First-principles data

With r2SCAN+rVV10, we obtain for Hg2PCl2 (space group C2/m) an average volume per atom of 23.6 A^3/atom.
With r2SCAN, we obtain for CrB-type HfAl (space group Cmcm) an average volume per atom of 18.8 A^3/atom.
With HSE06, we obtain for chalcopyrite ZnGeP2 (space group I-42d) an average volume per atom of 20.1 A^3/atom. Experiment gives it a volume of 20.05 Å³/atom (diffraction).
Calculations on ReO3-type ScF3 with r2SCAN yield an average volume per atom of 16.4 A^3/atom. When it is measured, the volume is 16.15 Å³/atom (300 K, diffraction).
With r2SCAN, we obtain for Ru2TaGe (space group C2/m) an average volume per atom of 14.7 A^3/atom.
With r2SCAN, we obtain for NiCr2Se4 (space group C2/m) an average volume per atom of 18.8 A^3/atom.
With r2SCAN, we obtain for Cs2Ge2Br3Cl3 (space group P1) an average volume per atom of 37.7 A^3/atom.
Calculations on GeSiO4 (space group Cmmm) with r2SCAN yield an average volume per atom of 8.5 A^3/atom.
With r2SCAN, we obtain for ZrBe2 (space group P63/mmc) an average volume per atom of 13.6 A^3/atom.
With r2SCAN, we obtain for YPd2B2C (space group I4/mmm) an average volume per atom of 12.7 A^3/atom.
With r2SCAN+rVV10, we obtain for In2Te3 (space group Cc) an average volume per atom of 36.1 A^3/atom. Experiment gives In2Te3 (F-43m) a volume of 35.18 Å³/atom (diffraction).
Calculations on LiSi2As3 (space group Cmc21) with r2SCAN yield an average volume per atom of 21.7 A^3/atom.
Calculations on K2SrZrF8 (space group I4/mmm) with r2SCAN yield an average volume per atom of 15.5 A^3/atom.
With HSE06+D3, we obtain for ScHBrCl (space group Cmc21) an average volume per atom of 17.5 A^3/atom.
With r2SCAN, we obtain for TiOF2 (space group C2) an average volume per atom of 13.1 A^3/atom.
With r2SCAN, we obtain for Na5BiO5 (space group C2/m) an average volume per atom of 13.7 A^3/atom.
Calculations on Mg2ScSbO6 (space group R3) with r2SCAN yield an average volume per atom of 11.1 A^3/atom.
With PBEsol, we obtain for LaAc2Bi3Te2 (space group I4/mmm) an average volume per atom of 34.7 A^3/atom.
With r2SCAN, we obtain for CaCdZnP2 (space group P21/m) an average volume per atom of 20.7 A^3/atom.
With r2SCAN+rVV10, we obtain for Na5O2Cl (space group Cmmm) an average volume per atom of 17.7 A^3/atom.
With r2SCAN, we obtain for Y3Zn6Ga5 (space group Immm) an average volume per atom of 17.8 A^3/atom.
With PBE, we obtain for Y3CuC4 (space group Immm) an average volume per atom of 14.3 A^3/atom.
Calculations on Ba2H3I (space group P-3m1) with r2SCAN yield an average volume per atom of 23.8 A^3/atom.
With r2SCAN, we obtain for Ca4Bi2O (space group I4/mmm) an average volume per atom of 26.4 A^3/atom.
Calculations on ZrAsTe (space group Immm) with r2SCAN yield an average volume per atom of 24.1 A^3/atom.
With r2SCAN, we obtain for Ta2Nb3S2 (space group I4/mmm) an average volume per atom of 17.4 A^3/atom.
Calculations on YAl2Si2 (space group P-3m1) with r2SCAN yield an average volume per atom of 20.0 A^3/atom. Experiment gives it a volume of 20.06 Å³/atom (diffraction).
Calculations on BaLaIn2 (space group Cmmm) with PBE yield an average volume per atom of 34.5 A^3/atom.
With r2SCAN+rVV10, we obtain for K2NiF4-type Rb2ZnF4 an average volume per atom of 16.3 A^3/atom.
Calculations on Hf2BTe (space group P63/mmc) with r2SCAN yield an average volume per atom of 18.7 A^3/atom.
With r2SCAN, we obtain for V2GeC (space group P63/mmc) an average volume per atom of 11.7 A^3/atom.
With r2SCAN+rVV10, we obtain for SrSn2Se3 (space group P-3m1) an average volume per atom of 28.4 A^3/atom.